First-principles data

compound & space group & system & method & result & experiment \\
\hline
rock-salt LiCl & Fm-3m, #225 & - & r²SCANh & ion-clamped dielectric constant 2.80 & electronic permittivity = 2.7 (NaCl type, infrared reflectivity oscillator fit) \\
Sn2P2Se6 & P21/c, #14 & lattice parameters and atomic positions from r2SCAN+rVV10 & evGW0 & calculated band gap 2.06 eV & band gap = 1.73 eV (single crystal) \\
VMoO5 & P4/n, #85 & - & r²SCAN+U+rVV10 & mean atomic volume 12.7 Å³ per atom & volume = 13.30 Å³/atom (diffraction) \\
Rh2FeSn & I4/mmm, #139 & - & PBE+D3 & heat of formation -0.31 eV per atom & - \\
CdI2-type TiTe2 & - & - & r²SCAN+D3 & heat of formation -0.82 eV per atom & formation enthalpy = -50.9 kcal/mol \\
Heusler Pd2HfAl & Fm-3m, #225 & - & optB88-vdW & mean atomic volume 16.5 Å³ per atom & - \\
KCu3S2 & C2/m, #12 & at the r²SCAN equilibrium geometry & HSE06 with spin-orbit coupling & calculated band gap 1.53 eV & band gap = 1.46 eV (powder, UV-vis absorption) \\
kagome metal CsTi3Bi5 & - & - & DFT-LDA & mean atomic volume 28.5 Å³ per atom & - \\
hexagonal ReB2 & P63/mmc & - & MS2 & elastic stiffness c33 1079 GPa; elastic stiffness c44 278 GPa; elastic stiffness c66 256 GPa & C33 = 1023 GPa (hexagonal ReB2 type, 295 K, resonant ultrasound spectroscopy), C44 = 269 GPa (hexagonal ReB2 type, 295 K, resonant ultrasound spectroscopy), C66 = 241 GPa (hexagonal ReB2 type, 295 K, resonant ultrasound spectroscopy) \\
CaSnO3 & Pnma & - & HSE06 hybrid DFT & calculated band gap 4.23 eV & band gap = 4.4 eV (powder, diffuse reflectance) \\
Cs3Sb2Br9 & P-3m1, #164 & - & DFT (PBEsol) & calculated minimum vertical gap between the valence and conduction bands 1.77 eV & optical gap = 2.66 eV (powder, exciton absorption peak) \\
pyrite-type SiAs2 & Pa-3 & - & r²SCAN+D4 & unit cell dimension a 6.026 Å & a = 6.023 Å (diffraction) \\
alpha-PdSn2 & - & - & B3LYP & heat of formation -0.27 eV per atom & formation enthalpy = -150 kJ/mol (at 300 K, by direct drop calorimetry) \\
NaLiHSiB3O8 & P21/c & - & r2SCAN meta-GGA & compression modulus 58 GPa & - \\
KNb3O8 & Cmcm, #63 & - & DFT-LDA & mean atomic volume 14.4 Å³ per atom & volume = 14.91 Å³/atom (diffraction) \\
Pb3(B3O7)(NO3) & Pnma, #62 & - & HSE06+D3 & mean atomic volume 13.3 Å³ per atom & volume = 13.46 Å³/atom (293 K, diffraction) \\
chalcopyrite CdSiAs2 & - & - & RPBE & static dielectric constant κ 17.5 & - \\
phenakite (Be2SiO4) & - & - & SCAN & compression modulus 191 GPa & bulk modulus = 208.6 GPa (phenakite, 298 K) \\
tetragonal GeO2 & - & - & r²SCAN+D4 & elastic stiffness c33 593 GPa; elastic stiffness c44 161 GPa; elastic stiffness c66 268 GPa & C33 = 599.4 GPa (single crystal, ultrasonics), C44 = 161.5 GPa (rutile structure, 298 K), C66 = 258.4 GPa (single crystal, ultrasonics) \\
A15 Ti3Au & - & - & HSEsol & net magnetization 0.02 μB per atom & - \\
CsErZnSe3 & Cmcm, #63 & - & rev-vdW-DF2 & unit cell dimension a 4.109 Å; unit-cell edge length b 15.798 Å; cell parameter along the c axis 10.807 Å & a = 4.117, b = 15.816, c = 10.857 Å (153 K, diffraction, on the paper's own axes) \\
huntite-type GdFe3(BO3)4 & - & - & HSEsol & spin moment per Gd atom 6.90 μ_B; spin moment per Fe atom 4.04 μ_B & - \\
CsCl-type TiRu & - & - & DFT (PBE) & heat of formation -0.75 eV per atom & formation enthalpy = -0.798 eV per atom (by calorimetry) \\
CeSn3 & Pm-3m & - & r2SCAN meta-GGA & crystal cohesive energy 3.97 eV per atom & - \\